Calculated properties

palmierite-type barium orthovanadate; DD-RSH-CAM with spin-orbit coupling; theoretical E_gap 7.21 eV [expt.: band gap = 3.57 eV (powder, UV-vis diffuse reflectance)]
LuTi8O6 (P2/m), (11-3) slab; r2SCAN meta-GGA; work function 3.23 eV
Al2HfO5 (Pbam), (101) slab; r2SCAN meta-GGA; surface energy σ 1.63 J m⁻²
CsBa2Au5 (Cmcm); r2SCAN meta-GGA; formation energy per atom -0.68 eV atom⁻¹
YPaO4 (I41/amd); a fit to the RPA's screening (on r2SCAN's bands); inverse screening radius 1.46 Å⁻¹
Hg5Cd12SnSe6S12 (Cm); r2SCAN meta-GGA; ion-clamped dielectric constant (r²SCAN) 6.85
GeMo31O47N (P1); r2SCAN+U; net magnetic moment μ 0.01 μB per atom
VSn3 (P42/mnm); GGA-PBEsol; average volume per atom 22.6 Å^3/atom
CaTbPd2P2 (P63/mmc), (0001) slab; the study of adsorption in HSE06 (starting from r2SCAN's structures); H adsorption energy (HSE06) -0.55 eV; ΔE_ads(CO) at the HSE06 level -0.47 eV; difference in adsorption energy (H minus CO) at the HSE06 level -0.07 eV
cerium monosilicide (Cmcm); r2SCAN meta-GGA (remark: the magnetic order is undecided); largest atomic magnetic moment 1.01 μ_B; net magnetization 0.28 T; absolute value of the spin polarization at E_F 25 %; min(E_non-FM) − E_FM 2 meV per magnetic atom [expt.: CeSi (orthorhombic FeB-type, Pnma): saturation moment per atom = 0.875 μB (single crystal)]
anti-bixbyite magnesium phosphide; r2SCAN+rVV10; theoretical direct band gap 1.92 eV [expt.: band gap = 1.6 eV (approximate value)]
Zn5OS4 (Cmc21), ion: Mn2+; r2SCAN+U, scaled to measurement; Mn²⁺ luminescence energy from r2SCAN+U 2.39 eV
Y7Ga16Sb (Amm2), (211) slab; r2SCAN meta-GGA; surface energy σ 0.93 J m⁻²
Ac12Mg8Ir5 (F-43m); GGA-PBEsol; theoretical E_gap 0.00 eV
InTh5Te4 (P2/m); r2SCAN+rVV10; formation energy per atom -1.07 eV atom⁻¹
CsIrGa4Sb2 (P4/mmm); r2SCAN meta-GGA; bulk modulus K 36 GPa
LaYTeO6 (P321); r2SCAN meta-GGA; average volume per atom 14.6 Å^3/atom
Re2Si3 (I4/mmm); r2SCAN meta-GGA; density ρ 11.71 g/cm^3; cohesive energy of the solid 6.14 eV atom⁻¹; D(E_F) 0.163 per eV per atom
ScHfZrAl (Pmmm), (100) surface; r2SCAN meta-GGA; surface energy σ 1.69 J m⁻²
YRu3O9 (Cmc21); r2SCAN+rVV10; net magnetic moment μ 0.00 μB per atom
NdCoOsSi2 (I-4m2), neutral Nd vacancy, Nd-rich; r2SCAN meta-GGA; formation energy 4.85 eV
CuScTiSe2S2 (P4122), neutral Cu vacancy, Cu-rich; r2SCAN meta-GGA; formation energy 0.79 eV
rhombohedral lanthanum aluminum oxide, ion: O, by: vacancy, directions: 3; PBEsol (on a learned potential's structures, which DFT didn't relax again where its forces were small, with any size correction from that potential's own relaxations); E_m (O vacancy, 3D) 0.78 eV
triuranium silicide (I4/mcm); r2SCAN meta-GGA; largest atomic magnetic moment 0.55 μ_B; net magnetization 0.24 T; absolute value of the spin polarization at E_F 32 %; min(E_non-FM) − E_FM 6 meV per magnetic atom